DFT results

crystal; space group; case; lab value; functional; remark; result
K2NiF4-type Sr2ZrO4; -; -2.4% strain along [001], no Poisson relaxation; -; WC; doubtful; conduction-band effective mass 0.50 m_e
cubic ZrO2; -; -; density = 5.89 g/cm³ (cubic, single crystal), a = 5.07 Å (fluorite); PBEsol; -; "density ρ 6.341 g/cm³; mean nearest-neighbour (NN) spacing 2.188 angstrom; length of lattice vector a 5.054 angstrom; shortest Zr nearest-neighbor distance 2.188 angstrom"
SiGe; P-6m2; +0.8% uniaxial strain along [11-20]; Si0.5Ge0.5 (diamond-type random alloy, Fd-3m): highest zone-centre phonon = 490 cm⁻¹ (film, 300 K, Raman scattering); PET-OMat-S (machine-learned potential); without LO-TO splitting; highest phonon wavenumber at q = 0 (without LO–TO splitting) 472 cm^-1
MgSiO3; R32, No. 155; -2.4% strain applied along the [1-100] axis; -; PBE; doubtful; m_h* (harmonic average over directions) 2.551 m_e
NbGaBi; Cc, No. 9; -; -; PET-OMat-S (machine-learned potential); -; lowest zone-center optical phonon frequency (negative if imaginary) 47.29 cm^-1
PtTe; R-3m, No. 166; under biaxial strain of +1% in the (0001) plane; -; PBE+D3(BJ); -; "D(E) averaged from about 0.2 eV below to about 0.2 eV above E_F 0.491 states/eV per atom; Fermi velocity averaged over the Fermi surface 7.973 10⁵ m/s; ΔE vs. the undeformed cell 2.064 meV per atom; direction-averaged in-plane stress σ_ip (positive for tension) 1.532 GPa"
W4Se7S; Cm, No. 8; shear strain of +1.5% between the [001] and [010] directions; -; PBE+D3(BJ); -; "mean nearest-neighbour (NN) spacing 2.500 angstrom; minimum first-shell distance around Se 2.527 angstrom; longest Se–neighbour distance in the first coordination sphere 2.545 angstrom"
ScGa2AlN4; P-42m, No. 111; -; -; r2SCAN; -; conduction-band effective mass 0.27 m_e